Calculated properties

MnZn3S2Te2 (R-3m) | r²SCAN | volume: 20.1 Å³/atom
C₃₄H₅₄S₂ (P1̄, #2) | HISS | calculated smallest direct gap: 3.844 eV
silicon disulfide (P3̄m1, #164), with the lattice vectors of SiSe₂ | LDA | calculated band gap: 0.92 eV
B2 TiAu (Pm3̄m, #221), external pressure of 5 GPa | r²SCAN+rVV10 | volume: 16.6 Å³/atom; vs lab value: TiAu (Pm-3m) at ambient pressure: volume = 17.23 Å³/atom (diffraction)
HfZr₂S₃Te₃ (Cm, #8), +2.4% biaxial strain parallel to (001) | rev-vdW-DF2 | calculated band gap: 0.00 eV
orthorhombic acetic acid (C₂H₄O₂) | DD-RSH-CAM | calculated smallest direct gap: 10.70 eV
LaCoInGaBi (P1, #1) | PET-OMat-S (machine-learned potential) | transverse speed of sound in a polycrystal: 1.515 km/s | elastic Debye temperature: 172.9 K
LaY₂B₆ (R3̄m, #166), +2% biaxial strain parallel to (0001) | GGA-PBEsol | calculated band gap: 0.00 eV
In₅GaSb₅As (P3m1, #156), +1.5% biaxial strain parallel to (0001) | r²SCAN | volume: 33.7 Å³/atom
GaAl₅P₄As₂ (Cm, #8), -1% biaxial strain parallel to (001) | GFN1-xTB (tight binding) | volume: 21.4 Å³/atom
UCuAs2 (P4/nmm) | r²SCAN | formation energy: -0.69 eV/atom
AuCu₂Li (I4̄m2, #119), +1.6% biaxial strain parallel to (110) | LDA | calculated band gap: 0.00 eV
CI₃F₃Ge (C2/m, #12) | rVV10 (remark: without LO-TO splitting) | highest zone-center phonon frequency: 1041 cm-1
Zn3SSeTe (Imm2), +1.5% uniaxial strain along [010] | PET-MAD-S 1.6 (machine-learned potential) | volume: 23.6 Å³/atom
In₃GaP₃Sb (Cm, #8), uniaxial [010] strain of -3% | r²SCAN | volume: 26.0 Å³/atom
C₈H₇PO₂ (P2₁, #4) | PBE0+SOC | calculated smallest direct gap: 4.341 eV
stannite-type copper zinc silicon sulfide, -0.8% biaxial strain parallel to (110) | r²SCAN | volume: 17.7 Å³/atom; vs lab value: unstrained Cu2ZnSiS4 (Pmn21): volume = 18.26 Å³/atom (296 K, diffraction)
Ag₂ZnSnS₃Te (Cm, #8) | MACE-MPA-0 (machine-learned potential) | volume: 25.6 Å³/atom
SrNi2O3 (Cmmm) | LAK (remark: doubtful: it includes the strain energy of another functional's geometry) | formation energy: -1.79 eV/atom
Sr₃IrO₆ (Fm3̄m, #225) | r²SCAN-L | net magnetic moment: 0.30 μB/atom
Y₇Ir₂Te₂ (Imm2, #44), +1.5% biaxial strain parallel to (010) | LDA | density of states within about 0.4 eV of the Fermi level: 0.851 states/eV per atom
MnGa₄ (Im3̄m, #229) | PBEsol+SOC (remark: not the ground state) | net magnetic moment: 0.11 μB/atom
η-uranium trioxide, shear strain of +1.8% between the [100] and [010] directions | r²SCAN (remark: doubtful: two programs disagree under PBEsol) | mean distance to the nearest neighbour: 1.934 Å | shortest distance from U to its first shell of neighbours: 1.838 Å | longest distance from U to its first shell of neighbours: 1.867 Å
CSi₅ (R32, #155), +0.5% biaxial strain parallel to (0001) | GFN1-xTB (tight binding) | calculated band gap: 0.38 eV
Ni₄S (P4̄2₁c, #114) | AM05 | density of states within about 0.4 eV of the Fermi level: 1.011 states/eV per atom
massicot (lead(II) oxide) | HSE06+D3 | volume: 20.1 Å³/atom; vs lab value: volume = 19.08 Å³/atom (diffraction)
NiAs-type barium oxide (P6₃/mmc, #194) | GGA-PBEsol | volume: 20.2 Å³/atom
GaAl2P2As (P3m1) | TPSS | hole mass (harmonic mean over directions): 0.253 m_e
LiScO2 (R-3m) | PBEsol+U | volume: 12.3 Å³/atom
AlCuSSe (C2/m, #12) | PET-OMAD-S (machine-learned potential) (remark: without LO-TO splitting) | highest zone-center phonon frequency: 387 cm-1
CoIrAgAl₃ (I4/mmm, #139) | HSE | calculated band gap: 0.00 eV
BaNdV₂O₅ (P4/mmm, #123), with the lattice vectors of BaNdMn₂O₅ | MS-B86bl | net magnetic moment: 0.72 μB/atom